* YNi2B2C (I4/mmm), -3% biaxial strain in the (001) plane: GGA-PBEsol resistivity at 300 K 31 μΩ cm [lab value: unstrained YNi2B2C (I4/mmm): resistivity 50 μΩ cm (polycrystal, 300 K, four-probe)]
* HfZr2TiN4 (P4/mmm, No. 123): GGA-PBEsol resistivity at 300 K 17 μΩ cm